| crystal | symmetry | case | method | remark | result | measured |
|---|---|---|---|---|---|---|
| Co4HfZrSi4 | Cmmm | +5.4% shear, axes [010] and [100] | revTPSS | - | electronic density of states near the Fermi level (within about 0.2 eV) 0.471 states/eV per atom | - |
| Y6ScGaN8 | C2/m | - | DFT (r2SCAN) | doubtful: it includes the strain energy of another functional's geometry | E_f -1.73 eV per atom | - |
| VSnO4 | Pnc2 | - | rSCAN | - | magnetization M 0.17 μ_B/atom | - |
| orthorhombic BaF2 | Pnma | - | rev-vdW-DF2 | - | calculated energy gap 6.94 eV | BaF2 (Fm-3m): band gap 10.6 eV (probably a direct gap, at 298 K, by two-photon absorption) |
| ordered AlAs0.5Sb0.5 | R3m | -1.5% equibiaxial strain in (0001) | DFT-PBE | - | strain perpendicular to the (0001) plane 0.773 % | - |
| MgCaO2 | R-3m | - | DFT-PBEsol | - | ρ_calc 3.500 g/cm^3; average nearest-neighbour interatomic distance 2.219 angstrom; unit cell dimension a 3.184 angstrom; cell parameter along the c axis 15.62 angstrom; Ca-site bond length averaged over the 6 nearest neighbours 2.327 angstrom | - |
| Mg2CdZnO4 | P3m1 | - | DFT-PBEsol | without LO-TO splitting | highest-frequency Γ mode without LO–TO splitting 620 cm⁻¹ | - |
| YGa2 | P6/mmm | - | DFT (r2SCAN) | doubtful: two programs disagree under PBEsol | minimum optical phonon frequency ω_min at the Γ point (imaginary modes negative) 49.65 cm⁻¹ | - |
| W7Nb | P-4m2 | +1.6% uniaxial strain along [100], other dimensions held | DFT-PBEsol | doubtful | electronic density of states near the Fermi level (within about 0.2 eV) 0.453 states/eV per atom | - |
| Mg2Zn2Si4P3N5 | P1 | -2% uniaxial strain along [100] | PET-OMat-S (machine-learned potential) | - | V/N 13.7 Å³ per atom | - |
| TaMo2 | Fmmm | +0.75% equibiaxial strain in (001) | DFT-PBE | - | distance from Mo to its farthest first-shell neighbor 3.239 angstrom; strain perpendicular to the (001) plane -0.702 % | - |
| rutile HfO2 | P4_2/mnm | under 12 GPa | GW (G0W0 from PBE) | - | calculated energy gap 5.65 eV | HfO2 (monoclinic, P21/c) at ambient pressure: band gap 6.0 eV (approximate) |